DFT results

Task: estimate the PBE0@PBE result for GeRb₂Se₃ (C2/m) (+1.5% biaxial strain parallel to (001)).
Answer: calculated min. direct gap 3.277 eV

Q: What does HSE give for Li₂NbO₆Ta (R3) (-2.4% biaxial strain parallel to (0001))?
A: The calculated VBM–CBM gap is 5.1 eV.

Task: estimate the PET-OMat-S (machine-learned potential) result for zirconium dialuminide (Fd3̄m).
Answer: bulk modulus B 110 GPa

Task: estimate the vdW-DF2 result for AsClF₄Sn₄ (Cm) (+3% biaxial strain in (010), no Poisson relaxation).
Answer: strain energy 5.790 meV atom⁻¹ and average in-plane stress (σxx + σyy)/2 (tensile > 0) 1.135 GPa

Q: What does PET-OMAD-S (machine-learned potential) give for Ge₂HfSi₂Ti (C2) (remark: without LO-TO splitting)?
A: The ω_max(Γ) is 357 cm-1.

Q: What does PET-OMAD-S (machine-learned potential) give for C₃Si (P4̄m2)?
A: The E_form is 0.4 eV/atom.

Q: What does LAK give for Cr3VSi4 (R3)?
A: The density of states N(E) averaged over approximately EF ± 0.2 eV is 0.791 states/eV per atom.

Q: What does PET-OMat-S (machine-learned potential) give for hexagonal cadmium telluride (+1% biaxial strain parallel to (0001)) (remark: without LO-TO splitting)?
A: The ω_max(Γ) is 133 cm-1.
Experimentally, unstrained CdTe (F-43m) has a highest zone-centre phonon of 141 cm⁻¹ (Raman scattering).

Task: estimate the LDA result for NbReS₄ (P6̄m2) (2 GPa).
Answer: density of states N(E) averaged over approximately EF ± 0.2 eV 0.739 states/eV per atom

Task: estimate the PET-OMAD-S+D3(BJ) (machine-learned potential) result for AsMg₃P (Cmme) (+2.4% [001] uniaxial strain, lateral dimensions fixed).
Answer: strain energy 4.131 meV atom⁻¹ and uniaxial stress σ (positive in tension) 2.525 GPa

Q: What does vdW-DF-cx give for IrSi₄Ta₃ (Pm) (remark: doubtful: it includes the strain energy of another functional's geometry)?
A: The E_form is -0.4 eV/atom.

Q: What does rev-vdW-DF2 give for MoSe₂Te₂V (P3m1) (+1% biaxial strain parallel to (0001))?
A: The out-of-plane strain normal to (0001) is -0.597 %.

Task: estimate the GGA-PBE result for Cu (Fm-3m).
Answer: density of states N(E) averaged over approximately EF ± 0.2 eV 0.308 states/eV per atom and Fermi velocity averaged over the Fermi surface 10.75 10⁵ m/s

Q: What does r²SCAN give for Se₅TeZn₆ (P3m1)?
A: The E_form is -0.8 eV/atom.

Task: estimate the PET-OMat-S (machine-learned potential) result for GeO₆Si₂ (C222) (+2% [100] uniaxial strain, lateral dimensions fixed).
Answer: strain energy 3.544 meV atom⁻¹ and uniaxial stress σ (positive in tension) 3.752 GPa

Task: estimate the PW91 result for ordered Sc₀.₆₂₅In₀.₃₇₅N (Pmm2) (ε_[010] = +0.8%, uniaxial).
Answer: calculated min. direct gap 0.976 eV